HfSnS2Se2 (Cm) (-4.5% uniaxial deformation along [001], cell otherwise fixed) was studied in r²SCAN+D3(BJ)-ATM, where its calculated bandgap energy equals 0.00 eV. CsNa2H2F (Immm) was studied in HSE06, where its calculated bandgap energy equals 3.75 eV. Ti4AlC2S (P-6m2) was studied in rSCAN, where its calculated bandgap energy equals 0.00 eV. face-centered cubic gold (+3% uniaxial deformation along [110], cell otherwise fixed) was studied in AM05, where its calculated bandgap energy equals 0.00 eV. When unstrained Au (Fm-3m) is measured, the band gap is 0 eV (a metal, no gap). Within evGW@r²SCAN, Al3PAs2 (I-4m2) is found to have a calculated bandgap energy of 2.42 eV. Within HISS, ordered RuGe0.25Si0.75 (R3) is found to have a calculated bandgap energy of 0.95 eV. LaAu4Sn (P6/mmm) was studied in r²SCAN+SOC, where its calculated bandgap energy equals 0.00 eV. Within r2SCAN, Li2TaNb5O16 (P1) is found to have a calculated bandgap energy of 3.41 eV. Within PBEsol, TaNbRu (I4mm) is found to have a calculated bandgap energy of 0.00 eV. Within PBEsol, Ru2PdPtO8 (Immm) is found to have a calculated bandgap energy of 0.00 eV. Within GW (G0W0 from r²SCAN), ZnGa2SiN4 (I-42m) (in the ZnIn2SiN4 lattice) is found to have a calculated bandgap energy of 2.70 eV. Within HSE06, ScRu2GeP (I4mm) is found to have a calculated bandgap energy of 0.00 eV. NaSr2O6I (R-3) was studied in HSE06, where its calculated bandgap energy equals 4.66 eV. Within PBEsol0+SOC, cadmium metaborate (Cccm) is found to have a calculated bandgap energy of 5.56 eV. Within LAK, YNi2GeP (I4mm) (in the YRu2GeP lattice) is found to have a calculated bandgap energy of 0.00 eV. Ga4Al3PAs6 (R3m) (+3% uniaxial deformation along [0001], cell otherwise fixed) was studied in HSE06, where its calculated bandgap energy equals 1.53 eV.